First-principles data

[r2SCAN] cubic aluminium nitride (F4̄3m, #216): shear modulus (Hill average) = 134.0 GPa, Young's modulus (Hill average) = 332.1 GPa, elastic constant C11 = 311.4 GPa, elastic constant C12 = 163.3 GPa, elastic constant C44 = 199.1 GPa; vs measured: AlN (P63mc): shear modulus = 130 GPa (polycrystal, ultrasonic), Young's modulus = 345 GPa (298 K)
[PET-OMAD-S (machine-learned potential)] Sn₃Pb₃Si₂ (P3m1, #156): shear modulus (Hill average) = 15.44 GPa, Young's modulus (Hill average) = 41.05 GPa, elastic constant C11 = 60.89 GPa, elastic constant C12 = 29.69 GPa, elastic constant C13 = 26.54 GPa, elastic constant C33 = 74.04 GPa
[GFN1-xTB (tight binding)] aluminium phosphide (P6̄m2, #187): shear modulus (Hill average) = 29.38 GPa, Young's modulus (Hill average) = 78.46 GPa, energy relative to the zinc blende structure = 330.5 meV/atom, Poisson's ratio (Hill average) = 0.335
[MACE-MPA-0 (machine-learned potential)] GaInSiGeO₇ (P1, #1): shear modulus (Hill average) = 55.39 GPa, Young's modulus (Hill average) = 146.0 GPa
[PET-OMAD-S (machine-learned potential)] Cu3CS (Pmmm): shear modulus (Hill average) = 28.91 GPa, Young's modulus (Hill average) = 80.11 GPa
[PBE] 21R-carborundum (R3m, #160): shear modulus (Hill average) = 185.7 GPa, Young's modulus (Hill average) = 431.7 GPa, elastic constant C11 = 483.1 GPa, elastic constant C12 = 105.2 GPa, elastic constant C13 = 52.14 GPa; vs measured: SiC (phase not stated): shear modulus = 179 GPa (ceramic, armour-grade tile, density 3.152 g/cm3, ultrasonic); SiC (phase not stated, 4-layer polytype): Young's modulus = 428 GPa (ceramic, 298 K, densified with 1.65 wt% Al at 2200 C, mixed 4H/6H/15R polytypes)
[rigid-ion Morse (force field)] TiGeO₄ (Cmmm, #65), on the lattice of SnGeO4: shear modulus (Hill average) = 110.7 GPa, Young's modulus (Hill average) = 275.1 GPa, Poisson's ratio (Hill average) = 0.243, longitudinal speed of sound in a polycrystal = 8.241 km/s, transverse speed of sound in a polycrystal = 4.801 km/s, elastic Debye temperature = 721.0 K
[r2SCAN+D4] nevskite (bismuth monoselenide): shear modulus (Hill average) = 18.40 GPa, Young's modulus (Hill average) = 47.10 GPa, elastic constant C11 = 79.93 GPa, elastic constant C12 = 28.65 GPa, elastic constant C13 = 24.07 GPa, elastic constant C33 = 35.63 GPa
[PBE] PbSiC₂ (R3m, #160), on the lattice of SnSiC2: shear modulus (Hill average) = 96.47 GPa, Young's modulus (Hill average) = 246.2 GPa, elastic constant C11 = 325.1 GPa, elastic constant C12 = 107.6 GPa, elastic constant C13 = 96.33 GPa
[SevenNet-l3i5 (machine-learned potential)] SrSbP (P4/nmm, #129): shear modulus (Hill average) = 11.69 GPa, Young's modulus (Hill average) = 32.42 GPa, elastic constant C11 = 85.19 GPa, elastic constant C12 = 49.41 GPa, elastic constant C13 = 15.77 GPa, elastic constant C33 = 97.44 GPa
[MACE-MPA-0 (machine-learned potential)] CdZnSe₂ (P4̄m2, #115): shear modulus (Hill average) = 17.82 GPa, Young's modulus (Hill average) = 47.48 GPa, elastic constant C11 = 76.95 GPa, elastic constant C12 = 21.73 GPa, elastic constant C13 = 40.99 GPa, elastic constant C33 = 63.98 GPa
[PET-OMat-S (machine-learned potential)] In4SeS3 (Pm) (remark: doubtful: it relaxed to a cell whose proportions differ from the given one's by over 8%): shear modulus (Hill average) = 14.04 GPa, Young's modulus (Hill average) = 33.84 GPa, Poisson's ratio (Hill average) = 0.205, longitudinal speed of sound in a polycrystal = 2.797 km/s, transverse speed of sound in a polycrystal = 1.704 km/s, elastic Debye temperature = 186.3 K
[MACE-MPA-0 (machine-learned potential)] HfNbC2 (Fd-3m): shear modulus (Hill average) = 193.3 GPa, Young's modulus (Hill average) = 478.9 GPa, highest zone-centre vibration of the computed cell = 675.5 cm⁻¹, energy relative to the P4/mmm order = -10.61 meV/atom, Poisson's ratio (Hill average) = 0.238, longitudinal speed of sound in a polycrystal = 7.393 km/s
[GFN1-xTB (tight binding)] wurtzite SiGe (P6₃mc, #186): shear modulus (Hill average) = 37.59 GPa, Young's modulus (Hill average) = 96.75 GPa, energy relative to the I-4m2 structure = 33.38 meV/atom, Poisson's ratio (Hill average) = 0.287, Vickers hardness (empirical estimate) = 5.676 GPa
[LDA] In₄SbAs₃ (P4̄3m, #215): shear modulus (Hill average) = 25.24 GPa, Young's modulus (Hill average) = 65.81 GPa, elastic constant C11 = 78.27 GPa, elastic constant C12 = 44.81 GPa, elastic constant C44 = 33.24 GPa, Poisson's ratio (Hill average) = 0.304
[SevenNet-0 (machine-learned potential)] Ba₂TiNbO₆ (P3̄m1, #164): shear modulus (Hill average) = 15.15 GPa, Young's modulus (Hill average) = 42.70 GPa, elastic constant C11 = 121.6 GPa, elastic constant C12 = 54.09 GPa, elastic constant C13 = 41.21 GPa, elastic constant C33 = 203.2 GPa